Calculated properties

Mn substituting for Au in Co2AuS4 (I41/amd) (1 in 4) was studied in r²SCAN, where its density of states N(E) averaged over approximately E_F ± 0.4 eV equals 0.373 states/eV per atom, its spin polarization ratio near the Fermi energy equals 12.98 %, its total magnetization of the cell equals 4.034 μ_B and its largest local magnetic moment (spin contribution) equals 3.957 μ_B.
Within r²SCAN, SrMnNiGe2 (100) (I-4m2) (t_film = 6.2 Å) (remark: doubtful) is found to have a surface energy of 1.21 J/m^2.
Rh4Ni2In2BC (I4/mmm) was studied in HSE03 (remark: doubtful: the average over energy may be far from the value at the Fermi level itself, and can even change the other way), where its density of states N(E) averaged over approximately E_F ± 0.4 eV equals 0.305 states/eV per atom.
Within GGA-PBEsol, Cr substituting for Ti (site 2 of 2) in Ti2WMoC3 (P1) (1 in 8) is found to have a density of states N(E) averaged over approximately E_F ± 0.4 eV of 0.377 states/eV per atom.
Within MACE-MPA-0 (machine-learned potential), Ni3Cu2Ga (Cmmm) is found to have a volume per atom of 11.7 Å3/atom.
Br incorporated on the S sublattice (site 4 of 4) in Pb2SnS2Se (Pm) (1 in every 8 substituted) was studied in vdW-DF3-opt2, where its ΔE_sub equals 0.06 eV.
Within HSE06, InGaO2 (11-20) (R-3m) (t_film = 9.0 Å) is found to have a computed bandgap energy of 0.30 eV.
Co2AlSi (Fm-3m) was studied in optPBE-vdW, where its density of states N(E) averaged over approximately E_F ± 0.4 eV equals 0.464 states/eV per atom, its spin polarization ratio near the Fermi energy equals 18.84 % and its largest local magnetic moment (spin contribution) equals 0.591 μ_B.
Within MACE-MPA-0 (machine-learned potential), Pd5Cu5B2 (F-43m) is found to have a formation energy from the elements of -0.16 eV per atom.
Sc3ZnGa3Ge2 (P-62m) was studied in PET-OMat-S (machine-learned potential), where its formation energy from the elements equals -0.54 eV per atom.
TiNi12Sb3 (P4/mmm) was studied in PBEsol+DMFT, where its largest persistent d-electron local moment in the paramagnet equals 0.089 μ_B and its largest instantaneous d-shell moment m_inst equals 1.595 μ_B.
Mg8C8GeN15 (C2/m) (large pair separation) was studied in HSE06, where its computed largest energy gap near the Fermi level equals 1.746 eV, its computed energy gap between occupied and unoccupied states equals 1.106 eV, its total magnetization of the cell equals 2 μ_B and its largest local magnetic moment (spin contribution) equals 0.302 μ_B.
Within LDA, P incorporated on the S sublattice (6-fold site) in Bi3TeS2 (P-3m1) (1 in every 12 substituted) (remark: doubtful: it includes the strain energy of another functional's geometry) is found to have a ΔE_sub of 1.12 eV.
Within GAM, the (110) surface of beta-RbCrCl3 (C2/m) (12.0 Å film) (remark: not the ground state) is found to have a VBM depth below vacuum of 3.97 eV.
Within PET-MAD-S 1.6+D3(BJ) (machine-learned potential), CsHg2TlTeSe3 (P1) is found to have a bulk modulus K of 15 GPa.
strontium orthostannate (Cmce) was studied in TPSSh, where its computed largest energy gap near the Fermi level equals 4.131 eV and its computed energy gap between occupied and unoccupied states equals 4.131 eV. In experiments on Sr2SnO4 (Cmce), the optical gap is 4.6 eV (roughly, at an unstated temperature, by optical absorption).